DFT (r2SCAN) run on Hf4N3 (R3m), neutral N vacancy (site 1 of 3), 28-atom cell, Hf-rich (remark: doubtful: it includes the strain energy of another functional's geometry) finished: E_form = 0.1 eV
DFT (LDA) run on Na2Te (Fm-3m) finished: cell volume per atom = 30 Å³ per atom [measured: volume 32.42 Å³/atom (diffraction)]
MACE-MPA-0 (machine-learned potential) run on LaYSb2 (R-3m), (11-20) surface, 4.5 Å film finished: γ_surf = 0.8 J/m²
DFT (r2SCAN) run on Ga3P2As (I-4m2), (100) facet, 7.7 Å film (remark: doubtful: it includes the strain energy of another functional's geometry) finished: γ_surf = 0.8 J/m²